HgIn2O2IBr2 (space group P-1) by r2SCAN+rVV10 -> crystallographic density D_x 5.50 g/cm^3, E_hull (compound itself excluded from the hull) 43 meV atom⁻¹, atomisation energy per atom 3.18 eV atom⁻¹
AuTlTe (space group Pbca, no. 61) by r²SCAN -> ΔE_f -0.2 eV atom⁻¹
GaSi2Se (space group P-3m1, no. 164) by HSE -> theoretical energy band gap 1.4 eV
NaY2Mg2AsS4 (space group C2/m), (20-1) surface by r²SCAN -> E_surf 0.6 J m-2
Mg3PbO (space group Pm-3m) by r2SCAN+rVV10 -> theoretical energy band gap 0.0 eV
Pt2HgO6 (space group Pnnm, no. 58) by GGA-PBEsol -> theoretical energy band gap 0.0 eV
CuFe5V3Ge (space group R3m, no. 160) by r²SCAN -> crystallographic density D_x 7.65 g/cm^3, E_hull (compound itself excluded from the hull) 173 meV atom⁻¹, atomisation energy per atom 4.52 eV atom⁻¹, DOS at the Fermi level 0.78 per eV per atom
TlAgHg2As2Se6 (space group I-42m) by r2SCAN+rVV10 -> net magnetic moment μ 0.0 μB per atom
PdGaO2 (space group P63/mmc), (21-30) surface by r²SCAN -> E_surf 1.3 J m-2
Zn2BaN2 (space group I41/amd, no. 141) by r²SCAN -> shear modulus G 26 GPa, Young's modulus of elasticity 69 GPa
Sc2O3 (space group Amm2) by DD-r2SCANH -> theoretical energy band gap 6.7 eV [experimental value: Sc2O3 (Ia-3): band gap = 6.3 eV]
Pt4Ge3SiTe4 (space group R3, no. 146) by HSE -> theoretical energy band gap 0.6 eV
SrAl2O7B2 (space group R-3c, no. 167) by HSE -> theoretical lowest direct bandgap 6.42 eV
Pt2HfS6 (space group P-31m) by r2SCAN+rVV10 -> mean atomic volume 21 Å^3/atom
Th2YH6 (space group Immm, no. 71), spin-orbit: if heavy by the Boltzmann equation for a metal (on r2SCAN's electron-phonon coupling, with PBEsol's spin-orbit correction) -> resistivity due to phonon scattering at 300 K, calculated with the r2SCAN functional and any correction for spin-orbit interaction 10.45 uOhm cm, phonon-limited resistivity at 300 K along the most conductive direction (r2SCAN, with any spin-orbit correction) 9.88 uOhm cm, maximum-to-minimum directional resistivity ratio from r2SCAN with any spin-orbit coupling correction 1.17, electron MFP at 300 K (r²SCAN, incl. SOC correction if any) 23.4 nm, Drude relaxation time at 300 K (r2SCAN, with any spin-orbit correction) 38.2 fs, electrical resistivity of a square nanowire 8 nm wide at 300 K (r2SCAN, with any SOC correction) 25.0 uOhm cm
Ru2CaH6 (space group Pnma, no. 62) by HSE -> mean atomic volume 8 Å^3/atom
NiTi3N (space group Cmcm, no. 63) by r²SCAN -> ΔE_f -1.1 eV atom⁻¹
AuCoO2 (space group Pna21, no. 33) by r2SCAN+U -> net magnetic moment μ 0.0 μB per atom
CdLuF5 (space group Cc, no. 9) by PBE0 -> theoretical energy band gap 7.2 eV
CrLi2O3 (space group C2/m, no. 12) by r2SCAN+U -> bulk modulus 123 GPa
Y2CS (space group C2/m) by HSE -> ΔE_f -1.2 eV atom⁻¹
AuPt2Ba (space group R-3m, no. 166) by GGA-PBEsol -> bulk modulus 79 GPa
L12 PtCo3 by r²SCAN -> bulk modulus 208 GPa
aluminum orthoborate (AlBO3) (space group C2/c, no. 15) by r²SCAN -> mean atomic volume 11 Å^3/atom [experimental value: AlBO3 (R-3c): volume = 7.91 Å³/atom (diffraction)]